Computed values

Fe3Al2Si4 [No. 63]
functional: OFR2
a: 3.624 angstrom
unit-cell edge length b: 12.123 angstrom
c-axis length: 9.983 angstrom
measured: a = 3.669, b = 12.385, c = 10.147 Å (293 K, diffraction, on the paper's own axes)

marcasite-type FeSe2
functional: r2SCAN+rVV10
V/N: 16.3 Å^3/atom
measured: volume = 16.51 Å³/atom (148 K, diffraction)